{"compound": "PbRuLa", "space_group": "P4/nmm, no. 129", "method": "PET-MAD-S 1.6 (machine-learned potential)", "incompressibility [GPa]": 63}
{"compound": "PbCsBr₃", "space_group": "Cmcm, no. 63", "system": "+1% [100] uniaxial strain", "method": "r2SCAN", "V/N [Å³ per atom]": 38.9, "measured": "unstrained PbCsBr3 (Pnma): volume 39.83 Å³/atom (diffraction)"}
{"compound": "AlPt₇Ge₂", "space_group": "I4/mmm, no. 139", "method": "PET-OMat-S (machine-learned potential)", "incompressibility [GPa]": 187}
{"compound": "BaMgCu2P2", "space_group": "P-3m1", "system": "+1.5% biaxial strain in the (10-10) plane", "method": "SevenNet-0 (machine-learned potential)", "energy difference ΔE with respect to the unstrained lattice [meV per atom]": 2.509, "⟨σ_∥⟩ (tension positive) [GPa]": 1.392}
{"compound": "Co₂Ta", "space_group": "Fd3̄m, no. 227", "method": "r2SCAN", "remark": "doubtful; without LO-TO splitting", "highest phonon wavenumber at q = 0 (without LO–TO splitting) [cm^-1]": 379}
{"compound": "Mn3Co4Pt", "space_group": "P-4m2", "method": "r2SCAN", "remark": "doubtful", "unit-cell edge length a [angstrom]": 3.679, "lattice parameter c [angstrom]": 7.415, "mass density [g/cm3]": 9.855, "mean nearest-neighbour distance [angstrom]": 2.539}
{"compound": "BaSi₇P₁₀", "space_group": "P1, no. 1", "system": "(001) in-plane biaxial strain of -0.8%", "method": "HSE06", "V/N [Å³ per atom]": 20.2}
{"compound": "Pd₅Co₃", "space_group": "P4/mmm, no. 123", "system": "(001) in-plane biaxial strain of +1.5%", "method": "PBEsol", "unit-cell edge length a [angstrom]": 2.705, "lattice parameter c [angstrom]": 14.54, "mass density [g/cm3]": 11.06, "mean nearest-neighbour distance [angstrom]": 2.577, "shortest Pd–neighbor distance in the first coordination shell [angstrom]": 2.566, "largest Pd–ligand distance in the first coordination shell [angstrom]": 2.797}
{"compound": "AgBaAsO₄", "space_group": "P4̄2c, no. 112", "system": "in the unit cell of BaAgPO₄", "method": "PBEsol", "strong optical absorption onset E_onset at 10 μm⁻¹ [eV]": 4.727, "reflectance at 589 nm [%]": 10.83, "refractive index at a wavelength of 589 nm": 1.979, "k (589 nm)": 0.052, "refractive index at a wavelength of 193 nm": 2.088, "k (193 nm)": 0.835}
{"compound": "Ba2Ni2Pd2Sb3", "space_group": "I-4m2", "method": "HSE06", "calculated E_gap [eV]": 0.00}
{"compound": "Y₂Sb", "space_group": "P4/nmm, no. 129", "method": "PET-MAD-S 1.6 (machine-learned potential)", "softest optical mode frequency at q = 0 (negative if unstable) [cm^-1]": 74.45}
{"compound": "C₃H₅N₉", "space_group": "P1̄, no. 2", "system": "at p = 1.5 GPa", "method": "HSE06+D3", "largest H–ligand distance in the first coordination shell [angstrom]": 1.091, "dilatation ΔV/V [%]": -8.175}
{"compound": "AlIrNiGa", "space_group": "F-43m", "method": "r²SCAN-L", "D(E) averaged from about 0.2 eV below to about 0.2 eV above E_F [states/eV per atom]": 0.539, "mean magnitude of the group velocity on the Fermi surface [10⁵ m/s]": 5.438}
{"compound": "Cu₂AgO₄", "space_group": "Imma, no. 74", "method": "PBEsol", "mass density [g/cm3]": 5.659, "mean nearest-neighbour distance [angstrom]": 1.880, "unit-cell edge length a [angstrom]": 5.954, "b [angstrom]": 10.06, "lattice parameter c [angstrom]": 5.858}
{"compound": "Au₃Zr₂Y", "space_group": "P4/mmm, no. 123", "method": "r2SCAN", "reflectance at 589 nm [%]": 52.20, "refractive index at a wavelength of 589 nm": 1.553, "k (589 nm)": 2.546, "refractive index at a wavelength of 193 nm": 2.149, "k (193 nm)": 2.289}
{"compound": "Zn₃Mn₂Hf", "space_group": "P4/mmm, no. 123", "method": "HSE06", "ΔE_f [eV/atom]": -0.11}
{"compound": "SnTa₄C₂As", "space_group": "P6̄m2, no. 187", "method": "HSE12s", "V/N [Å³ per atom]": 14.8}
{"compound": "GaAuCa", "space_group": "Pnma, no. 62", "system": "strained +5.4% in shear between [001] and [100]", "method": "r2SCAN", "calculated E_gap [eV]": 0.00}
{"compound": "ordered W₀.₅Mo₀.₅VSe₄", "space_group": "Cm, no. 8", "system": "(100) in-plane biaxial strain of -0.8%", "method": "rev-vdW-DF2", "D(E) averaged from about 0.4 eV below to about 0.4 eV above E_F [states/eV per atom]": 0.456, "energy difference ΔE with respect to the unstrained lattice [meV per atom]": 1.552, "⟨σ_∥⟩ (tension positive) [GPa]": -1.611}
{"compound": "C₉H₈ClNO₃", "space_group": "P1̄, no. 2", "method": "rVV10", "V/N [Å³ per atom]": 10.4, "measured": "volume 10.76 Å³/atom (120 K, diffraction)"}
{"compound": "In₆Rh₄Sc₃Hf₃", "space_group": "Amm2, no. 38", "method": "MACE-MPA-0 (machine-learned potential)", "ΔE_f [eV/atom]": -0.62}
{"compound": "FeCrSi₂", "space_group": "Fm3̄m, no. 225", "method": "PBEsol+DMFT", "largest lasting magnetic moment of any d shell in the paramagnetic regime [μ_B]": 0.743, "maximum instantaneous local moment of a d shell [μ_B]": 1.954, "m*/m_band": 1.558}
{"compound": "scheelite-type VLuO₄", "system": "(110)-plane biaxial strain: -3.6%, cell clamped out of plane", "method": "HSE06", "calculated E_gap [eV]": 4.08, "measured": "VLuO4 (I41/amd): optical gap 3.76 eV (at an unstated temperature, by optical absorption, on a single crystal)"}
{"compound": "PbMgK₂I₆", "space_group": "Fm3̄m, no. 225", "method": "PBEsol", "ΔE_f [eV/atom]": -1.18}